Simulation summary

crystal; symmetry; case; observed; method; remark; result
Na7O2(PO4); Pna21; -; -; r²SCAN; -; average volume per atom 13 A^3/atom
ErRbS₂; No. 166; -; -; the study of doping limits (r2SCAN, against HSE06's band edges); -; "p-type doping limit relative to the valence band maximum -0.20 eV; E_C − E_F at the n-type doping limit -0.60 eV"
Os₆Y₂Ba₂NaSi₆; No. 139; -; -; r²SCAN; -; average volume per atom 22 A^3/atom
Y₃K₂BO₄N₂; No. 166; -; -; r2SCAN0; -; E_form -2.5 eV atom⁻¹
Ga₃Y₁₄NaS₁₂; No. 8; (010) surface plane; -; r²SCAN; -; molecular NH₃ adsorption energy (DFT, r2SCAN) -0.97 eV
CrSrO₃; No. 123; (001) surface plane; -; r²SCAN; -; surface energy σ 0.9 J m⁻²
RhScO₃; No. 73; -; -; r²SCAN; -; magnetic moment per atom 0.0 μ_B/atom
ThGa₂Na₂Si₃O₁₂; No. 142; -; -; HSE06; -; calculated bandgap 5.9 eV
Sr8Mn7VSe8O48; P312; -; -; r2SCAN+U; -; average volume per atom 13 A^3/atom
Zn₉Ni₃Y; No. 12; (021) surface plane, no spin; -; r²SCAN; -; surface energy σ 1.3 J m⁻²
α-La; -; (101̄3) surface plane; -; r²SCAN; perhaps lowered by a distortion; surface energy σ 0.8 J m⁻²
Ga₄SrO₇; No. 15; -; -; HSE06; -; calculated lowest direct bandgap 4.36 eV
TiSb₂; No. 140; (101) surface plane; -; r2SCAN+rVV10; -; electron work function 4.4 eV
SiAsS; No. 52; (100) surface plane, against: water; -; r2SCAN+rVV10; -; "VBM depth below vacuum (semi-local functional) 6.00 eV; EA (semi-local DFT) 3.50 eV"
AlSbI₄Br₂; No. 2; -; -; HSE06; -; "calculated lowest direct bandgap 2.76 eV; bandgap calculated with spin–orbit coupling (SOC) 2.47 eV"
In4GeS4; Pa-3; -; -; r²SCAN; -; magnetic moment per atom 0.0 μ_B/atom
Ta₄LiNaTe₃; No. 63; -; -; r²SCAN; -; magnetic moment per atom 0.0 μ_B/atom
Y₃Rb₂BO₄N₂; No. 166; -; -; PBEsol, at the ground state's structure; -; estimated depth of the Ce³⁺ 5d level below the conduction band edge 0.56 eV
InSe₂H; No. 9; -; -; r²SCAN; -; magnetic moment per atom 0.0 μ_B/atom
PdInSb; P42/mmc; interstitial H; -; r²SCAN; -; "E_bind (single H interstitial) -0.73 eV; effective volume of one added hydrogen atom 6.3 Å^3; total magnetic moment of the cell with one extra H atom relative to the pristine cell 0.00 Bohr magnetons"
monoclinic WO₂; No. 14; -; volume 11.09 Å³/atom (diffraction); r²SCAN; -; average volume per atom 11 A^3/atom
PrCaGe₃; No. 63; -; -; r²SCAN; -; bulk modulus K 60 GPa
Hf15Ti7IrNbO48; Cmm2; -; -; r2SCANh; -; "bandgap calculated with spin–orbit coupling (SOC) 1.82 eV; crystallographic density D_x 7.97 g/cc; E_hull (compound itself excluded from the hull) 59 meV per atom"
Be₃Cu₂Ni₄Si₃; No. 194; -; -; r²SCAN; -; E_form -0.3 eV atom⁻¹
Ni₃GeSi₅; No. 156; (0001) surface plane; -; RPBE; -; "RPBE ΔE_ads(*H) -0.17 eV; E_ads of CO (RPBE) -0.07 eV; ΔE_H* − ΔE_CO* from RPBE -0.10 eV"
VAg₂RbSe₃S; No. 5; -; -; r²SCAN; -; calculated lowest direct bandgap 0.99 eV
HfRaS₃; No. 62; -; -; HSE06; -; calculated lowest direct bandgap 1.78 eV
half-Heusler YAuSn; F-43m; -; -; r²SCAN; -; "crystallographic density D_x 8.95 g/cc; E_hull (compound itself excluded from the hull) -175 meV per atom; crystal binding energy relative to isolated atoms 4.54 eV atom⁻¹"
ReSm₂BC; No. 62; (110) surface plane; -; r²SCAN; -; electron work function 3.0 eV
Ca₂LaReO₁₂P₂; No. 141; -; -; HSE06; -; calculated bandgap 3.2 eV
RuTeSe; P213; -; -; r²SCAN; -; average volume per atom 20 A^3/atom
Ni₃O₄; No. 65; -; -; r²SCAN; -; calculated lowest direct bandgap 0.74 eV